First-principles data

HSE06 run on Ni8Pt2Ge (C2/m) finished: calculated bandgap = 0.00 eV
r²SCAN run on VTiCrSe4 (Cm) finished: calculated bandgap = 0.27 eV
HSE06 run on Ag2HgCdF8 (F222) finished: calculated bandgap = 2.79 eV
HSE06 run on AlNi6Sb (P4/mmm) finished: calculated bandgap = 0.00 eV
r²SCAN run on BiAl2Ca8 (Immm) finished: calculated bandgap = 0.00 eV
HSE06 run on AlCa3Na3Sb4 (P63mc) finished: calculated bandgap = 1.00 eV
r²SCAN run on Zn2CuPt3 (P4/mmm) finished: calculated bandgap = 0.00 eV
GW (G₀W₀@r2SCAN) run on AgMgGaSe3 (Cm) finished: calculated bandgap = 1.59 eV
HSE06 run on C8H16Cl2CuHg2N8 (P-1) finished: calculated bandgap = 3.90 eV
HSE06 run on RaMnS3 (P63/mmc) finished: calculated bandgap = 0.78 eV
HSE06 run on Ru2GeSi (P4/mmm) finished: calculated bandgap = 0.00 eV [measured: RuSi0.5Ge0.5 (alloy, P213): band gap = 0.2 eV (electrical transport)]
HSE06 run on Rh3Cs2S4 (Fmmm) finished: calculated bandgap = 1.27 eV
HSE06 run on Ni14GeSi (P4/mmm) finished: calculated bandgap = 0.00 eV
HSE06 run on CHLiO2 (C2/c) finished: calculated bandgap = 6.88 eV
r²SCAN run on Ni9YLa2 (R-3m) finished: calculated bandgap = 0.00 eV
HSE06 run on Mo3Gd2O12 (P-421m) finished: calculated bandgap = 5.09 eV